First-principles data

rhombohedral Hg₂Pb₂S₃Se (space group R3m, No. 160) | r2SCAN+rVV10 | me* 0.21 m0
SnSi2O6 (space group C2) | PET-MAD-S 1.6 (machine-learned potential) | V/N 14.3 Å³ per atom
monoclinic NbLaO₄ (space group P2/c, No. 13) | HSE06@PBE | calculated smallest valence-to-conduction band gap at the same k-point 5.691 eV [experimental value: NbLaO4 (C2/c): optical gap = 4.35 eV (from a fit that allows for excitons, at an unstated temperature, by diffuse reflectance, on a powder)]
orthorhombic NbTa₂CN₂ (space group Imm2, No. 44), +1% (001) biaxial strain | vdW-DF-C09 | calculated bandgap 0.00 eV
Li2TaPO6 (space group R3) | TPSS (remark: doubtful: it includes the strain energy of another functional's geometry) | ΔEf -2.34 eV per atom
Ba-122 (Fe₂BaAs₂), (110)-plane biaxial strain: -2.25%, cell clamped out of plane | MACE-MPA-0 (machine-learned potential) | strain energy per atom 14.69 meV/atom | ⟨σ∥⟩ (tension positive) -5.612 GPa
orthorhombic Pb₄Na₉ (space group Cmcm, No. 63) | r2SCAN | density 4.532 g cm⁻³ | mean nearest-neighbour distance 3.203 Å | a 5.449 Å | unit cell dimension b 9.445 Å | c-axis length 29.50 Å | mean first-shell distance ⟨R⟩ for the Pb site 3.258 Å
tetragonal GeSc₂Se₂Te₂ (space group I4̄m2, No. 119), -1% (001) biaxial strain | r2SCAN | me* 0.48 m0